DFT results

1. Ta3Mo3C2N [P3]: DFT (r2SCAN) density 12.33 g/cm³, mean distance to the nearest neighbour 2.115 Å, lattice constant a 5.269 Å, lattice constant c 4.868 Å, mean distance from the Mo site to its 3 nearest neighbours 2.105 Å
2. Si2CGe [Cm, monoclinic], -3.6% biaxial strain parallel to (010): DFT-PBE longest distance from C to its first shell of neighbours 2.015 Å, strain normal to the (010) plane 2.634 %
3. Ta5MoC3N3 [P3m1, trigonal], uniaxial strain ε = -2% along [11-20]: DFT-PBEsol volume 10 Å³ per atom
4. ordered Ge0.5Si0.5O2 [P1, triclinic], C2 ordered phase, 25% dissimilar pairs: HSE06@PBE calculated band gap 5.6 eV
5. ferric antimonate (FeSbO4) [F222, orthorhombic], +2.4% biaxial strain parallel to (100), zero out-of-plane strain: PBE+U largest spin moment on one atom 4.227 μB
6. orthorhombic distrontium silicide, +0.75% biaxial strain parallel to (010): DFT-PBE volume 34 Å³ per atom [observed: unstrained Sr2Si (Pnma): volume 33.35 Å³/atom (diffraction)]
7. ScGe2GaTe5 [P3m1, trigonal]: DFT (LDA) (remark: doubtful: it includes the strain energy of another functional's geometry) formation energy -0.4 eV per atom
8. NbSi6C7 [R3m]: DFT-PBEsol volume 11 Å³ per atom
9. Ge2V2Te5 [P-3m1, trigonal], P-3m1 ordered phase, 43% dissimilar pairs: PET-OMat-S (machine-learned potential) (remark: doubtful: it includes the strain energy of another functional's geometry) formation energy -0.1 eV per atom
10. ScSbO4 [I41/amd, tetragonal]: DFT-PBEsol bulk modulus 149 GPa
11. GeSi2C3 [C2/m, monoclinic]: SCAN (remark: doubtful: it includes the strain energy of another functional's geometry) formation energy 0.6 eV per atom
12. FeS [P4/nmm]: PBE+D3(BJ) density of states within about 0.2 eV of the Fermi level 0.538 states/eV per atom, mean Fermi velocity 3.061 10⁵ m/s
13. ordered In0.5Al0.5P0.5As0.5 [R3m, rhombohedral]: DFT-PBEsol (remark: without LO-TO splitting) highest zone-center phonon frequency 378 cm⁻¹
14. strontium zirconium lead oxide Sr3Zr2PbO9 [P4/mmm, tetragonal]: DFT (r2SCAN) hole mass (harmonic mean over directions) 0.589 m_e
15. intermetallic Pt3NiAl4 [R3, rhombohedral], -0.5% biaxial strain parallel to (0001): DFT (r2SCAN) (remark: without LO-TO splitting) highest zone-center phonon frequency 376 cm⁻¹
16. CoAuCu2Sn4 [P2/m]: MACE-MPA-0 (machine-learned potential) (remark: without LO-TO splitting) highest zone-center phonon frequency 209 cm⁻¹